ordered Pb<sub>2</sub>ZnSe<sub>0.5</sub>Te<sub>2.5</sub> [Pm, #6], biaxially strained by -1.6% in the (010) plane; PET-MAD-S 1.6 (machine-learned potential); strain energy E<sub>s</sub> 2.875 meV atom⁻¹; average in-plane stress (tensile positive) -0.858 GPa
zinc-blende indium mononitride; rSCAN; volume 15.5 Å^3/atom; vs lab value: InN (P63mc): volume 15.39 Å³/atom (diffraction)
MgZn<sub>5</sub>STe<sub>5</sub> [P3m1, #156]; HSEsol; computed energy band gap 1.44 eV
A-type neodymium sesquioxide, biaxially strained by +0.5% in the (0001) plane; rigid-ion Morse (force field); strain energy E<sub>s</sub> 0.430 meV atom⁻¹; average in-plane stress (tensile positive) 0.854 GPa
MoSSe [P-6m2, #187], +1% uniaxial strain parallel to [11-20]; rev-vdW-DF2; computed minimum direct band gap 0.787 eV
NbHf<sub>2</sub>C<sub>2</sub>N [P3m1, #156]; DFT-r2SCAN; volume 11.9 Å^3/atom
HfSnS<sub>4</sub> [C2/m, #12]; DFT (LDA) (remark: doubtful); near-Fermi-level density of states (DOS, window half-width ≈ 0.2 eV) 0.112 states/eV per atom
rutile tin(IV) oxide, -0.8% uniaxial strain parallel to [001]; optB88-vdW; lowest optical phonon frequency at Γ (imaginary shown as negative) 26.36 cm-1
SnPb<sub>3</sub> [P3m1, #156], at p = 1.5 GPa; DFT (LDA); unit cell dimension a 4.663 Å; lattice constant c 7.714 Å; mass density 8.462 g cm⁻³; average nearest-neighbor distance 2.855 Å; shortest Pb nearest-neighbour distance 2.844 Å; maximum distance from Pb to its first-shell neighbors 2.909 Å
alpha-cristobalite silicon(IV) oxide, -0.5% uniaxial strain parallel to [001]; DFT-PBE; volume 15.3 Å^3/atom; vs lab value: unstrained SiO2 (P41212): volume 14.27 Å³/atom (diffraction)
Ag<sub>2</sub>Cu<sub>3</sub>NiSn<sub>2</sub> [Pm, #6]; PET-OMat-S (machine-learned potential); isotropic shear modulus μ (Hill approximation) 27.25 GPa; VRH Young's modulus 74.84 GPa
ordered Mg<sub>0.4</sub>Zn<sub>0.6</sub>Te [Imm2, #44]; DFT-PBEsol; unit cell dimension a 4.369 Å; lattice constant b 21.92 Å; lattice constant c 6.249 Å; mass density 4.898 g cm⁻³; average nearest-neighbor distance 2.658 Å
ordered Hf<sub>0.5</sub>Zr<sub>0.5</sub>N [P-6m2, #187], -0.5% uniaxial strain parallel to [1-100]; AM05; computed energy band gap 0.00 eV
NbW3 [P4/mmm], +1.5% shear strain between [100] and [001]; DFT-PBEsol; near-Fermi-level density of states (DOS, window half-width ≈ 0.2 eV) 0.380 states/eV per atom; ⟨v<sub>F</sub>⟩ 8.010 10⁵ m/s; strain energy E<sub>s</sub> 1.469 meV atom⁻¹; stress in shear 1.922 GPa
4H-zinc monosulfide; DFT-PBEsol; E<sub>form</sub> -0.83 eV per atom; vs lab value: ZnS (sphalerite, F-43m): formation enthalpy -205.98 kJ/mol (298.15 K)
CuGa<sub>5</sub>Se<sub>8</sub> [P-42m, #111]; DFT-PBEsol; average nearest-neighbor distance 2.404 Å; unit cell dimension a 5.423 Å; lattice constant c 11.02 Å; average distance from the Ga site to its 4 nearest neighbors 2.434 Å